With DFT-LDA, we obtain for zircon-type HfSiO4 a formation energy of -3.6 eV/atom. Measurements on it find a formation enthalpy of -2050 kJ/mol (powder, 298 K, drop solution calorimetry).
Calculations on LaOCl in P4/nmm, #129 with PBEsol+U yield a theoretical band gap of 3.9 eV.
With r2SCAN meta-GGA, we obtain for ZnLaMg4 in Pmma, #51 a lattice constant a of 8.347 Å, a lattice constant b of 4.502 Å and a lattice constant c of 7.740 Å.
With r²SCAN+SOC, we obtain for the point defect Y_Au^{0} in Ag3AuY4 in P4/mmm, #123 (32-atom cell) a density of states within about 0.4 eV of the Fermi level of 0.826 states/eV per atom.
Calculations on CrMo2W in P4mm, #99 with DFT (PBEsol) yield a density of states within about 0.4 eV of the Fermi level of 0.673 states/eV per atom.
Calculations on Ag4CaP2 in Cmmm, #65 with DFT (PBEsol) yield a formation energy of -0.3 eV/atom.
Calculations on Mg2HgZn2Se5 in R3m with PET-OMat-S (machine-learned potential) yield a bulk modulus of 47 GPa.
With MACE-MPA-0 (machine-learned potential), we obtain for Zn2Co3Ge2 in R-3m, #166 a lowest optical phonon at the zone centre (negative if imaginary) of 95.90 cm⁻¹.
Calculations on a (0001)-cut slab of Li (about 15 Å thick, with Mg for the outermost Li) with HSE06 hybrid DFT (remark: doubtful) yield a work function of 3.9 eV.
Calculations on PtMnGe in P-6m2, #187 with DFT (PBEsol) yield a magnetic moment of 1.2 μB/atom. Measurements on PtMnGe (P-62c) find a saturation moment per atom of 1.1 μB (powder, 1.8 K, SQUID magnetometry).
Calculations on the (11-20) surface of Al2SrAs2 in P63/mmc, #194 (4.0 Å film) with r2SCAN meta-GGA yield a surface energy of 0.6 J/m2.
With DFT (PBEsol), we obtain for Pd3PtLa4 in Pmm2, #25 a formation energy of -0.9 eV/atom.